{"compound": "tetragonal Pd8MoV", "space_group": "P4/m, #83", "method": "SevenNet-0 (machine-learned potential)", "V/N [Å³/atom]": 15.1}
{"compound": "tetragonal Bi4CdPd3Sr2", "space_group": "P-4m2, #115", "method": "PBEsol", "remark": "doubtful", "mean density of states in a window of roughly ±0.2 eV centred on EF [states/eV per atom]": 0.312}
{"compound": "orthorhombic GaCu2AuTe4", "space_group": "Pmm2, #25", "method": "PET-MAD-S 1.6 (machine-learned potential)", "V/N [Å³/atom]": 27.3}
{"compound": "tetragonal CsHI2", "space_group": "I4/mcm, #140", "system": "under uniaxial strain of -1.5% in the [100] direction", "method": "LDA", "electron effective mass [m_e]": 0.70}
{"compound": "Fe2PdNi5", "space_group": "Pbam", "system": "+0.5% biaxial strain in the (001) plane", "method": "PBEsol", "maximum first-shell Fe–neighbour separation r_max [Å]": 2.627, "strain perpendicular to the (001) plane [%]": -0.608}
{"compound": "tetragonal lutetium pyrogermanate", "method": "r2SCAN", "V/N [Å³/atom]": 12.6, "experimental value": "volume = 12.57 Å³/atom (diffraction)"}
{"compound": "monoclinic Sn5Se6", "space_group": "C2/m, #12", "method": "HSE06", "mean density of states in a window of roughly ±0.4 eV centred on EF [states/eV per atom]": 0.337}
{"compound": "Ti4MnMoNi2", "space_group": "P4/mmm", "method": "PBEsol", "elastic stiffness coefficient c33 [GPa]": 297.0, "elastic stiffness coefficient c44 [GPa]": 38.98, "ν (Hill average)": 0.360, "longitudinal wave velocity of the polycrystalline aggregate [km/s]": 6.030, "shear sound speed (polycrystalline) [km/s]": 2.818, "ΘD (elastic) [K]": 396.1}
{"compound": "trigonal V2ErRb3O8", "space_group": "P-3m1, #164", "system": "under biaxial strain of +2.4% in the (11-20) plane", "method": "HSE06", "remark": "not the ground state", "total magnetic moment per atom [μ_B/atom]": 0.21}
{"compound": "hexagonal V2SiAs2S2", "space_group": "P-6m2, #187", "method": "LDA", "V/N [Å³/atom]": 16.8}
{"compound": "Ba2UCoS6", "space_group": "Fm-3m", "method": "PBEsol", "elastic stiffness coefficient c44 [GPa]": 30.31, "maximum spin magnetic moment on a single atom [μ_B]": 0.612, "ν (Hill average)": 0.357, "longitudinal wave velocity of the polycrystalline aggregate [km/s]": 4.489, "shear sound speed (polycrystalline) [km/s]": 2.116, "ΘD (elastic) [K]": 253.7}
{"compound": "cubic AlMo3", "space_group": "Fm-3m, #225", "method": "PBEsol+SOC", "mean density of states in a window of roughly ±0.2 eV centred on EF [states/eV per atom]": 0.811}
{"compound": "trigonal Al2Ga6Se5S3", "space_group": "P3m1, #156", "method": "HSE06+D3", "calculated direct gap Eg,dir [eV]": 2.402, "hole conductivity effective mass (directional harmonic mean) [m_e]": 0.654}
{"compound": "cubic GaPd2Zr", "space_group": "Fm-3m, #225", "method": "r2SCAN", "mean density of states in a window of roughly ±0.2 eV centred on EF [states/eV per atom]": 0.625, "mean Fermi velocity ⟨vF⟩ [10⁵ m/s]": 4.254}
{"compound": "tetragonal Cu6MnTa", "space_group": "P4/mmm, #123", "system": "keeping the TaMnNi6 lattice", "method": "r2SCAN", "total magnetic moment per atom [μ_B/atom]": 0.53}
{"compound": "monoclinic Au4Mo", "space_group": "C2/m, #12", "system": "(010)-plane biaxial strain: +2%, cell clamped out of plane", "method": "EAM (force field)", "E_strained − E_unstrained [meV atom⁻¹]": 13.12, "half-trace of the in-plane stress tensor (compression negative) [GPa]": 5.832}
{"compound": "tetragonal InCuAuNi", "space_group": "P4_222, #93", "method": "PBEsol", "V/N [Å³/atom]": 14.5}
{"compound": "orthorhombic SnInCu", "space_group": "Fmm2, #42", "method": "PET-OMAD-S (machine-learned potential)", "formation energy [eV atom⁻¹]": -0.03}
{"compound": "rhombohedral Sc7AlN8", "space_group": "R-3m, #166", "method": "SevenNet-0 (machine-learned potential)", "modulus of rigidity (Hill average) [GPa]": 101.8, "isotropic Young's modulus in the Voigt–Reuss–Hill (VRH) scheme [GPa]": 259.8, "elastic stiffness coefficient c11 [GPa]": 326.4, "elastic stiffness coefficient c12 [GPa]": 131.2, "elastic stiffness coefficient c13 [GPa]": 116.3, "elastic stiffness coefficient c33 [GPa]": 361.4}
{"compound": "orthorhombic PtLi2Sr", "space_group": "Cmcm, #63", "method": "r2SCAN", "V/N [Å³/atom]": 22.7}
{"compound": "cubic TiMg6Se8", "space_group": "Fm-3m, #225", "method": "r2SCAN", "calculated direct gap Eg,dir [eV]": 1.268}
{"compound": "cubic LuLa6Se8", "space_group": "Fm-3m, #225", "method": "PBEsol", "V/N [Å³/atom]": 28.5}
{"compound": "orthorhombic VMg2O3", "space_group": "Immm, #71", "system": "under uniaxial strain of +1% in the [010] direction", "method": "r2SCAN", "hole conductivity effective mass (directional harmonic mean) [m_e]": 3.232, "maximum spin magnetic moment on a single atom [μ_B]": 2.523, "E_strained − E_unstrained [meV atom⁻¹]": 0.836, "longitudinal stress in uniaxial tension (+) or compression (−) [GPa]": 3.114}
{"compound": "monoclinic Zr2N2O", "space_group": "C2/m, #12", "system": "under biaxial strain of +1% in the (100) plane", "method": "HSE06", "calculated direct gap Eg,dir [eV]": 3.103}